Calculated properties

When GaAl₃As₂P₂ in Pm is calculated with GW (G0W0 from PBE), the calculated band gap is 2.04 eV.
We ran PBE on Co substituting for Si (next to 1 Ge and 3 Si) in GeSi2 in P-3m1 (under -1.2% of biaxial strain in the (0001) plane ({111} on the underlying cubic axes), 1 in 36) and found that its calculated gap between filled and empty levels is 0.000 eV.
When a Te dopant on a Sb site (next to 1 Al and 3 Ga) in GaAl₂Sb₂As in P3m1 (1 in 8) is calculated with PBE, the lattice constant a is 4.312 Å, the lattice constant c is 10.51 Å, the mean distance from the doped site to its 4 nearest neighbours is 2.765 Å and the change in volume per atom is 1.276 %.
When a neutral Sn interstitial in HfSnS₃Se in P3m1 (24-atom cell) is calculated with PBE+D3(BJ), the largest shift of a host atom is 0.396 Å.
When the (10-10) HfZr₂N₃ surface in P-3m1 (8.4 Å film) is calculated with vdW-DF2, the density of states within about 0.2 eV of the Fermi level is 0.533 states/eV per atom.
When the (111) face-centered cubic Pd surface (8.9 Å film) is calculated with PBE, the work function is 5.18 eV. Experiment gives the (111) surface of Pd (Fm-3m) a work function of 5.67 eV ((111) face, from a review of measurements).
When the (111) diamond cubic Si surface (9.4 Å film, hydrogen-capped) is calculated with LDA, the calculated band gap is 1.03 eV. As measured, bulk Si (Fd-3m) has a band gap of 1.1 eV (bulk).
When the (001) ordered Si₀.₅Ge₀.₅ surface in Pmma (5.5 Å film, hydrogen-capped) is calculated with LDA, the calculated smallest direct gap is 1.700 eV.